DFT results

Formula	Space group	Case	Theory	Remark	Result	expt.
In$_2$KCSb	#99	-	DFT (r2SCAN)	-	a-axis lattice constant 4.604 Å; lattice constant c 6.662 Å; density 4.733 g/cm3; mean nearest-neighbour (NN) spacing 2.590 Å; minimum first-shell distance around In 2.341 Å; largest In–ligand distance in the first coordination shell 2.341 Å	-
Nb$_2$TaNa$_3$O$_9$	#164	biaxial ε$_∥$ = +3%, (0001) plane	HSE06@PBE	-	calculated bandgap 3.4 eV	-
ordered Hf$_{0.5}$Ti$_{0.5}$S$_2$	#164	biaxial ε$_∥$ = +2%, (0001) plane	MACE-MPA-0+D3(BJ) (machine-learned potential)	-	volume 21 Å³/atom	-
InTe	#160	-	PBE+D3(BJ)	-	Hill-averaged shear modulus G$_H$ 13.51 GPa; E$_{Hill}$ 34.06 GPa; E − E(P-6m2) -0.79 meV atom⁻¹; Poisson's ratio (Voigt–Reuss–Hill average) 0.260	-
ordered Zr$_{0.5}$Hf$_{0.5}$O$_2$	#18	-	DFT-PBE	-	volume 13 Å³/atom	-
Pb8SSe3Te4	C2/m	-	DFT-PBEsol	-	a-axis lattice constant 15.29 Å; b 8.835 Å; lattice constant c 7.649 Å; density 8.310 g/cm3; mean nearest-neighbour (NN) spacing 3.067 Å; conventional-cell β 109.5 °	-
Zn$_5$CdSe$_3$Te$_3$	#156	-	PET-OMAD-S+D3(BJ) (machine-learned potential)	-	volume 25 Å³/atom	-
GaInN₄Sc₂	No. 156	at the lattice parameters of InGaAl₂N₄	PET-OMAD-S (machine-learned potential)	-	lowest zone-centre optic mode frequency (negative when imaginary) 34.89 1/cm	-
Mn$_2$BaSb$_2$	#139	[110] axis strained uniaxially by +2.4%	DFT-PBEsol	not the ground state	volume 25 Å³/atom	-
AlCdZr$_4$C$_2$	#187	biaxial ε$_∥$ = -1.5%, (0001) plane	DFT-PBE	-	mean density of states in a window of roughly ±0.2 eV centred on E$_F$ 0.582 states/eV per atom; strain energy 7.830 meV atom⁻¹; avg. in-plane stress (+ = tension) -4.417 GPa	-
TaW3O8	Pmmm	-2.25% biaxial strain in the (100) plane	revTPSS	-	mean density of states in a window of roughly ±0.4 eV centred on E$_F$ 0.421 states/eV per atom	-
ordered Al$_{0.25}$In$_{0.75}$Bi	#215	-	SevenNet-l3i5 (machine-learned potential)	-	formation energy from the elements 0.0 eV per atom	-
Sn$_4$Si$_4$C$_5$Ge$_3$	#156	-	rev-vdW-DF2	-	formation energy from the elements 0.3 eV per atom	-
ordered Hf$_{0.5}$Zr$_{0.5}$Ta$_{1.5}$Nb$_{0.5}$C$_3$	#8	[001] axis strained uniaxially by +2.25%	optB88-vdW	-	calculated bandgap 0.0 eV	-
Cr$_2$Mo$_4$CN	#164	-	PET-OMat-S (machine-learned potential)	-	formation energy from the elements 0.1 eV per atom	-
NiPtCoCu	#47	(100)-plane biaxial strain: +1.5%, cell clamped out of plane	DFT-PBEsol	-	Fermi-level density of states 1.367 states/eV per atom; mean carrier speed at the Fermi energy 2.485 10⁵ m/s; spin polarization P close to the Fermi level -67.13 %; largest on-site spin moment 1.822 μB	-
ordered Sn$_{0.5}$Ge$_{0.5}$Se	-	2D slab, uniaxial strain ε$_{xx}$ = +1%, x ∥ shortest lattice vector	hybrid DFT (HSE06)	doubtful: the k-points may have missed a band edge, or a crossing of bands	ionisation energy 5.1 eV	-
CuNiCo$_3$	#160	-	EAM (force field)	-	bulk elastic modulus 163 GPa	-
PbAl2HfO6	R32	-	MACE-MPA-0 (machine-learned potential)	without LO-TO splitting	top zone-centre optical mode 750 1/cm	-
Fe5Co3Pt2	R-3m	-	PET-OMat-S (machine-learned potential)	-	lowest zone-centre optic mode frequency (negative when imaginary) 63.13 1/cm	-
Ta$_2$PdS$_5$Se	-	2D slab	PW91	doubtful	electron work function 5.5 eV	-
ordered W$_{0.5}$Mo$_{0.5}$SSe	#156	biaxial ε$_∥$ = +1.2%, (0001) plane	GFN1-xTB (tight binding)	-	lowest zone-centre optic mode frequency (negative when imaginary) 21.20 1/cm	-
RuScGe$_2$	#225	-	revPBE	-	volume 17 Å³/atom	-
Fe$_2$OSe	#166	-	DFT-PBEsol	not the ground state	density 6.975 g/cm3; mean nearest-neighbour (NN) spacing 2.216 Å; a-axis lattice constant 3.272 Å; lattice constant c 15.92 Å; average distance from the Fe site to its 6 nearest neighbors 2.333 Å	-
Na2Cr3GaO8	C2/c	-	PBE+U	-	a-axis lattice constant 10.52 Å; b 6.120 Å; lattice constant c 10.70 Å; conventional-cell β 109.9 °	-
SnNbPb$_2$O$_6$	#123	-	MACE-MPA-0 (machine-learned potential)	-	volume 14 Å³/atom	-
NaCl-type ScAs	-	biaxial ε$_∥$ = -2%, (001) plane	DFT (LDA)	-	volume 19 Å³/atom	unstrained ScAs (Fm-3m): volume 20.39 Å³/atom (diffraction)
GeSi$_8$C	#44	sheared by +2.25% between the [010] and [100] axes	PET-OMAD-S (machine-learned potential)	-	strain energy 1.201 meV atom⁻¹; stress in shear 0.924 GPa	-
ordered Ge$_{0.5}$Si$_{0.5}$O$_2$	#187	-	DFT-PBE	doubtful	orientationally averaged effective hole mass (harmonic average) 1.898 m_0	-
ordered Si$_{0.5}$Ge$_{0.5}$	#26	-	DFT-PBE	-	volume 22 Å³/atom	-
TiSiS$_2$	#25	-	DFT (LDA)	-	volume 16 Å³/atom	-
CoFeB$_2$	#11	(001)-plane biaxial strain: +1.6%, cell clamped out of plane	DFT-PBE	-	mean density of states in a window of roughly ±0.2 eV centred on E$_F$ 0.653 states/eV per atom; spin polarization P close to the Fermi level -68.62 %; largest on-site spin moment 1.153 μB; avg. in-plane stress (+ = tension) 10.16 GPa	-